First-principles data

When Nb2K3AsSe11 (Cc) is calculated with r2SCAN, the lattice constant a is 15.090 Å, the lattice constant b is 13.164 Å, the lattice constant c is 10.057 Å and the cell angle β is 100.24 degrees.
When CdSiO3 (P2_1/c) is calculated with vdW-DF2, the lattice constant a is 7.131 Å, the lattice constant b is 7.438 Å, the lattice constant c is 15.510 Å and the cell angle β is 94.70 degrees. Experimentally, CdSiO3 (P21/c) has a = 6.946, b = 7.256, c = 15.07 Å (on the paper's own axes).
When Heusler AlHfNi2 (Fm-3m) is calculated with revPBE, the volume is 14.4 Å³/atom.
We ran MS2 on Nd2Te3 (Pnma) and found that its lattice constant a is 12.265 Å, its lattice constant b is 4.391 Å and its lattice constant c is 11.832 Å. In the lab, Nd2Te3 (Pnma) shows a = 12.186, b = 4.387, c = 11.869 Å (153 K, diffraction, on the paper's own axes).
We ran revTPSS on cubic Laves phase Cr2Nb and found that its spin moment of Nb is 0.00 μB and its spin moment of Cr is 0.00 μB.
We ran r2SCAN on Mo5Ge3 (P6_3/mcm) and found that its cohesive energy is 4.97 eV per atom.
When In2Na2GeS6 (Cc) is calculated with vdW-DF3-opt2, the formation energy is -0.78 eV/atom.
When SnIrZr (P-62c) (geometry optimized with r2SCAN) is calculated with RPA, the cohesive energy is 6.35 eV per atom.